First-principles data

Compound; Symmetry; Case; Theory; Remark; Average volume per atom [Å^3/atom]; measured
Ba3Li2Zn; P4/mmm; -; r2SCAN+D4; -; 40; -
Ga₄N₃As; P3m1; -1.5% (101̄0) biaxial strain; SevenNet-l3i5 (machine-learned potential); -; 13; -
Ge2TeSe4S2; C2; -1% uniaxial strain along [010]; LDA; -; 22; -
chalcopyrite cadmium germanium diphosphide; -; -; PET-OMat-S (machine-learned potential); -; 23; volume = 22.15 Å³/atom (diffraction)
Na₂CdSiS₃Te; Cm; -; PET-MAD-S 1.6 (machine-learned potential); -; 25; -
LaAgOSe; P4/nmm; under uniaxial strain of +1% in the [001] direction; HSE06; -; 20; -
MgTl2SiTe4; I-42m; -1.5% uniaxial strain along [100]; AM05; -; 31; -
SrZnSi; P63/mmc; -; PET-OMat-S (machine-learned potential); -; 24; -
Ti₂C (dititanium carbide); P3̄m1; -; r2SCAN-L; -; 13; -
orthorhombic lanthanum indium oxide; Pnma; -; PBEsol; -; 14; volume = 13.97 Å³/atom (295 K, diffraction)
Bi₂O₂S (bismuth oxysulphide); P3̄m1; -; PBEsol; -; 18; -
LiScAuIn; F4̄3m; -; PET-OMat-S (machine-learned potential); -; 18; -
GaVO₄ (gallium orthovanadate); P2/c; -; WC; -; 10; -
V₄AuSiC₂; P6̄m2; -; HSE06; -; 12; -
Cu₂CdSnS₂Te₂; Fmm2; at a pressure of 0.5 GPa; r2SCAN+SOC; -; 25; -
NbMoW₁₀; P1̄; -; PET-MAD-S 1.6 (machine-learned potential); -; 16; -
KBaI₃; Cmcm; -; r2SCAN; -; 48; -
Pb5HgSe4Te2; P-6m2; -; PBEsol; -; 36; -
L12 MnNi₃; -; under uniaxial strain of +1% in the [001] direction; HSE06; -; 12; unstrained MnNi3 (Pm-3m): volume = 11.60 Å³/atom (diffraction)
Ag₃PdNi; P2/m; at a pressure of 16 GPa; HSE06; doubtful; 14; -
RbCdIrI₄Cl₂; C2; -; BEEF-vdW; -; 39; -
Zr₂Ni₂Sn; Cmmm; +1.5% (010) biaxial strain; PBEsol; -; 17; unstrained Zr2Ni2Sn (P4/mbm): volume = 17.05 Å³/atom (diffraction)
LiTaNb₂O₈; Cm; -; r2SCAN; -; 13; -
L12 FePd3; Pm-3m; -; HSE12; -; 14; -
Ca₃ZnAl₃Cd₂; P6̄2m; -; r2SCAN; -; 23; -
Zn₂AsBr; I4̄2d; -; r2SCAN; -; 25; -
NaGeSb; P6₃mc; -1% (0001) biaxial strain; vdW-DF-cx; -; 28; -
Nb3Mo3Ge2Si; P-62m; -; r2SCAN; -; 16; -
LuScV2O8; I-4; -; PBEsol; -; 11; -
PbZn3TeS3; Pm; -; MACE-MPA-0 (machine-learned potential); -; 25; -
Ag₂SnGeBr₆; R3; under uniaxial strain of -4.5% in the [0001] direction; PET-MAD-S 1.6+D3(BJ) (machine-learned potential); -; 30; -
HfZrNbN3; P63mc; -; r2SCAN; -; 11; -